First-principles data

1. Cd2InN in P63/mmc: HSE12s calculated bandgap energy 0.00 eV
2. Y4Hf3ZrSb4 in C2/m: HSE06 hybrid DFT density of states N(E) averaged over approximately E_F ± 0.4 eV 0.750 states/eV per atom, formation energy referenced to the I4/mmm phases of YZrSb and YHfSb -2.081 meV/atom
3. Bi4 Se1 Te5 in No. 166, +1.6% uniaxial strain along [1-100]: DFT-LDA lowest optical-branch frequency at the BZ center (negative for an imaginary mode) 20.44 cm^-1
4. Al3 B2 Sb5 in No. 44: PBEsol+D3(BJ) calculated smallest direct gap 0.389 eV
5. C1 Ga2 S1 in No. 122, -3.6% biaxial strain in the (100) plane: r2SCAN meta-GGA lowest optical-branch frequency at the BZ center (negative for an imaginary mode) 116.8 cm^-1, ε_∞ (isotropic average) 7.211, polarization-averaged long-wavelength refractive index 2.685
6. C49 hafnium disilicide, +0.5% biaxial strain in the (010) plane: PET-OMat-S (machine-learned potential) volume 16.5 Å³ per atom [measured: unstrained HfSi2 (Cmcm): volume = 16.23 Å³/atom (diffraction)]
7. magnesium cadmium zinc sulfide MgCdZn2S4 in No. 160: optB88-vdW (remark: doubtful: it includes the strain energy of another functional's geometry) formation energy from the elements -1.05 eV/atom
8. Au1 Cl1 F2 Rb1 in No. 12: PET-MAD-S 1.6 (machine-learned potential) (remark: doubtful: it relaxed to a cell whose proportions differ from the given one's by over 8%) isotropic shear modulus μ (Hill approximation) 5.69 GPa, isotropic Young's modulus in the Voigt–Reuss–Hill (VRH) scheme 15.13 GPa, highest Gamma-point phonon wavenumber of the calculated cell 586.8 cm^-1, Hill-averaged Poisson ratio 0.329, longitudinal sound velocity v_l (polycrystalline) 2.125 km s⁻¹, v_t (polycrystal) 1.074 km s⁻¹
9. MgHg3Te4 in P-4m2: PBEsol+D3(BJ) (remark: without LO-TO splitting) top zone-centre optical mode 268 cm^-1
10. ZnSe (zinc selenide) in No. 8: r2SCAN+D3(BJ) volume 22.4 Å³ per atom [measured: ZnSe (F-43m): volume = 22.55 Å³/atom (diffraction)]
11. TiHfGaAl in Pmmm: HISS calculated bandgap energy 0.00 eV
12. Pd5PtCu2 intermetallic in No. 139: DFT (PBEsol) volume 13.8 Å³ per atom
13. indium bismuth telluride In2BiTe in No. 166: PET-OMat-S (machine-learned potential) (remark: without LO-TO splitting) top zone-centre optical mode 100 cm^-1
14. magnesium lithium aluminum selenide Mg2LiAlSe4 in No. 8: r2SCAN meta-GGA average distance from the Al site to its 4 nearest neighbors 2.440 Å
15. Ni3In2Se2 in R-3m, -1.5% biaxial strain in the (11-20) plane: DFT (PBEsol) (remark: without LO-TO splitting) top zone-centre optical mode 345 cm^-1
16. HfPt2In intermetallic in No. 123: HSE06 hybrid DFT calculated bandgap energy 0.00 eV